{"compound": "Cs2NaGaI6", "space_group": "Fm-3m", "method": "r²SCAN+rVV10", "cell volume per atom [Å3/atom]": 40.6}
{"compound": "LiScPd₂", "space_group": "#225", "method": "r2SCAN", "cell volume per atom [Å3/atom]": 15.7}
{"compound": "Cs2Hg3I8", "space_group": "Cm", "method": "PBE", "cell volume per atom [Å3/atom]": 52.7, "expt.": "volume 45.23 Å³/atom (294 K, diffraction)"}
{"compound": "RbVO₃", "space_group": "#57", "method": "r²SCAN+rVV10", "cell volume per atom [Å3/atom]": 16.6, "expt.": "volume 17.18 Å³/atom (diffraction)"}
{"compound": "Li₅Ga₂", "space_group": "#166", "method": "PBE", "cell volume per atom [Å3/atom]": 15.8}
{"compound": "CsFe2P2", "space_group": "I4/mmm", "method": "r2SCAN", "cell volume per atom [Å3/atom]": 22.1}
{"compound": "ThCCl", "space_group": "#12", "method": "HSE06+D3", "cell volume per atom [Å3/atom]": 20.8}
{"compound": "KGaGeS₄", "space_group": "#40", "method": "r2SCAN", "cell volume per atom [Å3/atom]": 26.8}
{"compound": "Cu₂GaAlTe₄", "space_group": "#121", "method": "r²SCAN+rVV10", "cell volume per atom [Å3/atom]": 26.9}
{"compound": "RbMo₃Se₃", "space_group": "#176", "method": "r2SCAN", "cell volume per atom [Å3/atom]": 24.7}
{"compound": "Ti4MoAl5", "space_group": "P4/m", "method": "r2SCAN", "cell volume per atom [Å3/atom]": 15.8}
{"compound": "CdAl₄Sb₄S", "space_group": "#160", "method": "r²SCAN+rVV10", "cell volume per atom [Å3/atom]": 28.4}
{"compound": "Sc₃Ru₂Si₃", "space_group": "#63", "method": "r2SCAN", "cell volume per atom [Å3/atom]": 16.8}
{"compound": "CaSnF₆", "space_group": "#148", "method": "PBE", "cell volume per atom [Å3/atom]": 19.2}
{"compound": "Ra₂MgUO₆", "space_group": "#166", "method": "r2SCAN", "cell volume per atom [Å3/atom]": 16.0}
{"compound": "SrThF₆", "space_group": "#12", "method": "r2SCAN", "cell volume per atom [Å3/atom]": 13.6}